DFT results

DFT (r2SCAN) run on Ni₂O₄Sn in Fd3̄m, #227 finished: average volume per atom = 11.1 A^3/atom
DFT (r2SCAN) run on Ag₆NiPt₃Y₆ in P6̄, #174 finished: average volume per atom = 21.5 A^3/atom
DFT-PBEsol run on AuInSTe in Cm, #8 finished: average volume per atom = 28.6 A^3/atom
DFT-PBEsol run on Re₈ScU₃ in P3m1, #156 finished: average volume per atom = 17.5 A^3/atom
DFT-PBEsol run on Ag₂Al in P6̄2m, #189 finished: average volume per atom = 16.1 A^3/atom
hybrid DFT (HSE06) run on AuNi₄Sc in F4̄3m, #216 finished: average volume per atom = 12.9 A^3/atom
PET-OMat-S (machine-learned potential) run on Ag₂AuIn₆Ni₃Pd₃ in R3, #146 finished: average volume per atom = 18.7 A^3/atom
SevenNet-l3i5 (machine-learned potential) run on AuSnSrZn₂ in I4mm, #107 finished: average volume per atom = 23.7 A^3/atom
DFT-PBEsol run on L21 Cu₂InY finished: average volume per atom = 17.5 A^3/atom; vs measured: volume = 17.98 Å³/atom (diffraction)
DFT (r2SCAN) run on Ag4Zn3 in I4/mmm (remark: doubtful: it relaxed to a cell whose proportions differ from the given one's by over 8%) finished: average volume per atom = 15.8 A^3/atom
DFT (r2SCAN) run on La6RhCo2 in P-31m finished: average volume per atom = 32.7 A^3/atom
DFT-PBEsol run on CrRu₅ in Cm, #8 finished: average volume per atom = 13.0 A^3/atom
DFT (r2SCAN) run on Ru2Ag3Cu3 in C2/m finished: average volume per atom = 14.2 A^3/atom
DFT-PBEsol run on BeHg₈MgS₄Se₆ in C2, #5 (remark: doubtful: it relaxed to a cell whose proportions differ from the given one's by over 8%) finished: average volume per atom = 25.9 A^3/atom
hybrid DFT (HSE06) run on F₂O₄SSeTl₂ in Pm, #6 finished: average volume per atom = 20.9 A^3/atom
AM05 run on Au₂CsK in P4/mmm, #123 finished: average volume per atom = 33.8 A^3/atom
r2SCAN+SOC run on CsF₈Rb₃ in Immm, #71 finished: average volume per atom = 19.2 A^3/atom
PET-OMat-S (machine-learned potential) run on Ba₄CuIrZn₂ in P6̄m2, #187 finished: average volume per atom = 38.3 A^3/atom
SevenNet-0 (machine-learned potential) run on FeRu₂V₅ in I4/mmm, #139 finished: average volume per atom = 13.2 A^3/atom
DFT (r2SCAN) run on AlCo₂GeSi in Cm, #8 finished: average volume per atom = 12.6 A^3/atom
MACE-MPA-0 (machine-learned potential) run on Co₃Mo₄NiRh₈ in Cm, #8 finished: average volume per atom = 13.6 A^3/atom
r2SCAN+D3(BJ) run on Se₅TeW₃ in Cm, #8 finished: average volume per atom = 21.5 A^3/atom
hybrid DFT (HSE06) run on O₂SSc₆Zr₃ in C2/m, #12 finished: average volume per atom = 19.0 A^3/atom
PET-OMat-S (machine-learned potential) run on Hg₂IN in P6₃/mmc, #194 finished: average volume per atom = 29.9 A^3/atom